Crystal; System; Theory; Electron affinity (EA) [eV]; experiment
hexagonal cadmium sulfide(10-10); t_film = 7.3 Å; PBE; 4.3; CdS (P63mc): electron affinity 4.8 eV (single crystal, photoemission)